[DD-r2SCANH] Li5PS (P4/mmm): calculated Eg (direct) = 3.418 eV
[HISS] Li2SrSiS4 (I-42m): calculated Eg (direct) = 4.241 eV [measured: band gap 3.94 eV (tetragonal)]
[mBEEF] BaSrHgP2 (Cmc2_1): calculated Eg (direct) = 0.847 eV
[HSE06] MgS (P63/mmc), on the lattice of MgSe: calculated Eg (direct) = 3.499 eV
[r²SCAN] In4PSb3 (P-4m2) (remark: doubtful: the gap is so narrow that the bands may be crossed or inverted): calculated Eg (direct) = 0.043 eV
[N12-SX] RbMgRhCl6 (P312): calculated Eg (direct) = 3.766 eV
[HSE06] CsAlF4 (P4/mmm), at the lattice parameters of RbAlF4: calculated Eg (direct) = 10.07 eV
[v2-sregTM] Sr6SnPbNF (F-43m) (remark: doubtful: the gap is so narrow that the bands may be crossed or inverted): calculated Eg (direct) = 0.043 eV
[HSE06] InGaAl4P6 (P3m1): calculated Eg (direct) = 2.105 eV
[DD-r2SCANH] hexagonal Ga2S3, biaxially strained by +1% in the (0001) plane: calculated Eg (direct) = 3.506 eV [measured: unstrained Ga2S3 (monoclinic, Cc): band gap 3.05 eV (single crystal, 300 K, thermoreflectance)]
[HSEsol] ScNbO4 (C2/m): calculated Eg (direct) = 5.242 eV [measured: ScNbO4 (monoclinic wolframite-type, P2/c): band gap 4.8 eV (powder, UV-vis diffuse reflectance)]
[HISS] In2GaAsSb2 (P-4m2): calculated Eg (direct) = 0.600 eV, reciprocal of the direction-averaged inverse hole effective mass = 0.091 m_0
[r²SCAN] Zn2SnTe2Se2 (P2), under 6 GPa pressure (remark: doubtful: the gap is so narrow that the bands may be crossed or inverted): calculated Eg (direct) = 0.074 eV
[SCAN] ZnCl2 (I-42d): calculated Eg (direct) = 4.648 eV
[PBEsol] Be2Al2Si2P5N (P1): calculated Eg (direct) = 0.994 eV
[GW (G0W0@HSE06)] Ag2InGaTe4 (I-4), under 8 GPa pressure: calculated Eg (direct) = 1.795 eV [measured: AgGa0.5In0.5Te2 (alloy, I-42d): band gap 1.14 eV (film, optical absorption)]